formula	symmetry	case	experiment	method	remark	result
zinc-blende AlP	F-43m	-2.4% biaxial strain in the (110) plane	-	DFT (PBE)	-	atomic volume 20.3 Å^3/atom
Bi2SSeTe	-	isolated sheet, -1.5% biaxial strain in its plane	-	HSE03	-	calculated minimum direct energy gap 1.775 eV
In3PAs2	P3m1	+2% uniaxial strain along [0001]	-	GFN1-xTB (tight binding)	without LO-TO splitting	highest optical phonon frequency at Γ 325 cm⁻¹
hcp Rh	P63/mmc	-	Rh (Fm-3m): density = 12.42 g/cm³ (293 K, X-ray)	DFT (PBE)	-	ρ 12.04 g/cm3; ⟨d_NN⟩ 2.706 angstrom; a-axis lattice constant 2.729 angstrom; lattice parameter c 4.399 angstrom; mean distance d_avg of the 12 nearest atoms from the Rh site 2.718 angstrom
InBN2	Cm	-	-	DFT (r2SCAN)	-	shortest N–neighbor distance in the first coordination shell 1.471 angstrom; longest N bond length in the first coordination shell 1.535 angstrom
rock-salt InN	-	-	InN (wurtzite, P63mc): Debye temperature = 660 K (calorimetric, calorimetry)	GFN1-xTB (tight binding)	-	Debye temperature from elastic constants 426.1 K
Mg3Sb2	P-3m1	-3% biaxial strain in the (10-10) plane	-	LAK	without LO-TO splitting	highest optical phonon frequency at Γ 258 cm⁻¹
ordered FeSn0.5Si0.5	P-6m2	-	-	PET-OMat-S (machine-learned potential)	-	atomic volume 15.4 Å^3/atom
quartz-type GeO2	-	-	volume = 13.53 Å³/atom (diffraction)	DFT (PBEsol)	-	atomic volume 13.6 Å^3/atom
Bi3SbTe6	-	isolated sheet	-	HSE06@PBE	-	ionisation energy 5.50 eV
KLaTiO4	P4/nmm	+2% biaxial strain in the (001) plane, other dimensions held	unstrained KLaTiO4 (P4/nmm): band gap = 4.09 eV (powder)	DFT (PBEsol)	-	calculated band-gap energy 2.32 eV
ordered Ba0.5Sr0.5TiO3	R3m	+2% biaxial strain in the (0001) plane	-	rigid-ion Morse (force field)	doubtful	atomic volume 12.8 Å^3/atom
In2GaNAs2	P3m1	-	-	MACE-MPA-0 (machine-learned potential)	-	lowest Γ-point phonon frequency excluding acoustic modes (imaginary reported as negative) 41.89 cm⁻¹
KNaGeF6	F-43m	-0.5% biaxial strain in the (001) plane	-	DFT (PBEsol)	-	lowest Γ-point phonon frequency excluding acoustic modes (imaginary reported as negative) -41.85 cm⁻¹
TiTaAl4	Imma	-	-	MACE-MPA-0 (machine-learned potential)	-	G_VRH 73.71 GPa; Young's modulus E in the Hill approximation 188.4 GPa; Hill-averaged Poisson ratio 0.278; isotropic aggregate V_P 6.393 km/s; S-wave velocity of the polycrystalline material 3.545 km/s; Debye temperature from elastic constants 467.6 K
VMn2Sn	Fm-3m	-	-	SevenNet-0 (machine-learned potential)	-	ΔE_f -0.03 eV atom⁻¹
H2HfTeO6	R-3	-	-	HSE06@PBE	-	calculated band-gap energy 4.80 eV
PbSn4S5	I4/mmm	-0.75% biaxial strain in the (001) plane	unstrained PbSn4S5 (montesite): density = 5.66 g/cm³ (natural, massive; species status uncertain)	DFT (PBEsol)	-	a-axis lattice constant 4.055 angstrom; lattice parameter c 28.93 angstrom; ρ 5.881 g/cm3; ⟨d_NN⟩ 2.841 angstrom; shortest S–neighbor distance in the first coordination shell 2.828 angstrom; longest S bond length in the first coordination shell 2.963 angstrom
ordered Ni2Ge0.5Si0.5	Pmmn	+1.6% uniaxial strain along [010], other dimensions held	-	DFT (PBE)	-	⟨d_NN⟩ 2.370 angstrom; shortest Ni–neighbor distance in the first coordination shell 2.265 angstrom; longest Ni bond length in the first coordination shell 2.737 angstrom
cubic SrF2	Fm-3m	-	-	DFT-LDA	-	calculated band-gap energy 6.92 eV
ordered Si0.5Ge0.5	Imm2	-1.6% uniaxial strain along [100]	-	DFT (PBEsol)	doubtful: the gap is so narrow that the bands may be inverted	average electron effective mass 0.25 m_0
ZrTaSi4	P2	-	-	DFT (PBEsol)	-	ΔE_f -0.62 eV atom⁻¹
Nb3V2N5	R-3m	-	-	PET-OMat-S (machine-learned potential)	-	G_VRH 101.2 GPa; Young's modulus E in the Hill approximation 270.4 GPa; elastic modulus C11 402.1 GPa; elastic modulus C12 185.0 GPa; elastic modulus C13 237.9 GPa; elastic modulus C33 355.0 GPa
PdNiSi2	Pmn2_1	-	-	SevenNet-0 (machine-learned potential)	doubtful: it relaxed to a cell whose proportions differ from the given one's by over 8%	lowest Γ-point phonon frequency excluding acoustic modes (imaginary reported as negative) 83.01 cm⁻¹
ordered CdS0.5Se0.5	P-4m2	+1% uniaxial strain along [100]	-	PET-OMat-S (machine-learned potential)	without LO-TO splitting	highest optical phonon frequency at Γ 233 cm⁻¹
SnGe3Si2N8	Pm	+0.5% biaxial strain in the (001) plane	-	PET-OMat-S (machine-learned potential)	-	atomic volume 12.6 Å^3/atom
CaAl2SnO6	R32	at 7.5 GPa	-	DFT (PBEsol)	-	atomic volume 9.6 Å^3/atom
ReWTe3S	-	sheet	-	rev-vdW-DF2	-	electron work function 4.53 eV
Pb3Hf2SnO9	Pm	on the lattice of Pb3Ti2SnO9	-	DFT (PBEsol)	doubtful	average electron effective mass 0.29 m_0
AsSbSeTe2	-	isolated sheet, +1.5% biaxial strain in its plane	-	DFT (PBEsol)	-	EA 4.49 eV
L10 NiFe	P4/mmm	+1.5% biaxial strain in the (100) plane	-	SevenNet-l3i5 (machine-learned potential)	without LO-TO splitting	highest optical phonon frequency at Γ 218 cm⁻¹
ZnPdO2	Pmna	-	-	DFT (PBE)	-	a-axis lattice constant 5.374 angstrom; b-axis length 4.292 angstrom; lattice parameter c 4.361 angstrom; ρ 6.728 g/cm3; ⟨d_NN⟩ 2.034 angstrom; shortest Zn–neighbor distance in the first coordination shell 2.041 angstrom